optB86b-vdW predicts that monoclinic ZrO2 has a calculated smallest direct gap of 3.728 eV. Experiment gives ZrO2 (P21/c) a smallest direct gap of 5.3 eV (monoclinic, electron energy loss spectroscopy).

PBEsol+D3 predicts that Sn5PbC6 (P3m1) has a hole mass (harmonic mean over directions) of 0.177 m_e.